Computed values

Crystal & Symmetry & Theory & Remark & Result & expt. \\
\hline
Tl3TaS4 & I-43m, #217 & revPBE+D3 & D3 may have made this false & lattice parameter a 7.650 Å & a = 7.67 Å (diffraction) \\
Fe2Ge3 & P-4c2, #116 & HSEsol & - & lattice parameter a 5.607 Å; lattice parameter c 8.994 Å & a = 5.599, c = 8.953 Å (single crystal, 298 K, single-crystal X-ray diffraction) \\
CsNbB2O6 & Pmn21, #31 & HSEsol & - & lattice parameter a 7.521 Å; unit-cell parameter b 3.956 Å; lattice parameter c 9.696 Å & a = 7.527, b = 3.988, c = 9.717 Å (diffraction, on the paper's own axes) \\
alpha-calcium tetraborate & - & rVV10 & - & lattice parameter a 7.823 Å; unit-cell parameter b 9.943 Å; lattice parameter c 14.502 Å; angle β between lattice vectors a and c 121.59 degrees & - \\
LaAl & Cmcm, #63 & HSE & - & lattice parameter a 9.458 Å; unit-cell parameter b 7.744 Å; lattice parameter c 5.799 Å & - \\
vysotskite (PdS) & P42/m & r2SCAN+D3 & - & lattice parameter a 6.438 Å; lattice parameter c 6.604 Å & a = 6.429, c = 6.608 Å (PdS type, tP16) \\
alpha-SnO & P4/nmm & r²SCAN & - & lattice parameter a 3.808 Å; lattice parameter c 4.938 Å & a = 3.8, c = 4.82 Å (B10 or B11 type) \\
BGO (bismuth orthogermanate) & - & BEEF-vdW & - & lattice parameter a 10.763 Å & a = 10.524 Å (eulytite, 293 K, neutron diffraction) \\
strontium gallate & P21/c, #14 & HSE06+D3 & - & lattice parameter a 8.280 Å; unit-cell parameter b 8.924 Å; lattice parameter c 10.646 Å; angle β between lattice vectors a and c 94.14 degrees & - \\
zinc-blende cadmium(II) selenide & F-43m, #216 & optB86b-vdW & - & lattice parameter a 6.136 Å & a = 6.05 Å (β (cubic)) \\
K3CdB5O10 & P21/c, #14 & r²SCAN & - & lattice parameter a 7.563 Å; unit-cell parameter b 18.825 Å; lattice parameter c 8.364 Å; angle β between lattice vectors a and c 120.75 degrees & - \\
CsYTe3O8 & R-3, #148 & r2SCAN+D4 & - & lattice parameter a 7.306 Å; lattice parameter c 28.960 Å & a = 7.377, c = 28.933 Å (298 K, diffraction) \\
Na2ZnGe2Se6 & I4/mcm, #140 & GGA-PBE & - & lattice parameter a 7.993 Å; lattice parameter c 19.084 Å & a = 7.757, c = 18.734 Å (293 K, diffraction) \\
AuBe5-type ZrNi5 & F-43m & GGA-PBEsol & - & lattice parameter a 6.607 Å & a = 6.702 Å (C15b) \\
graphite (carbon) & P63/mmc, #194 & revPBE & it relaxed far from the starting structure & lattice parameter a 2.475 Å; lattice parameter c 11.107 Å & a = 2.461, c = 6.708 Å (graphite, 288 K, natural specimen, X-ray diffraction) \\
chalcopyrite cadmium silicon diarsenide & - & PBE+D3 & - & lattice parameter a 5.900 Å; lattice parameter c 10.910 Å & a = 5.884, c = 10.882 Å (chalcopyrite, 298 K) \\